Simulation summary

SCAN predicts that fluorapatite (pentacalcium fluoride triphosphate) has a volume of 12.3 Å³ per atom. When Ca5(PO4)3F (P63/m) is measured, the volume is 12.47 Å³/atom (diffraction).
PET-OMATPES (a learned potential that was trained on r²SCAN), at its own relaxed structure and not DFT's gives rhenium monosilicide (space group P213, cubic) a volume of 13.6 Å³ per atom. Experimentally, ReSi (P213) has a volume of 13.61 Å³/atom (diffraction).
revPBE+D3 gives Ba3Gd2P4S16 (space group Pbcn, orthorhombic) an energy of formation of -1.27 eV per atom.
r2SCAN meta-GGA predicts that dolomite calcium magnesium dicarbonate (space group R-3, rhombohedral) (on the r2SCAN+D4 structure) (remark: of the electrons alone, at long wavelengths) has a refractive index of 1.63 and a birefringence of 0.172. When it is measured, the refractive index is 1.64 (dolomite, orientation-averaged, visible, relative to air) and the size of the birefringence is 0.179 (dolomite, single crystal, at 589 nm, maximum birefringence).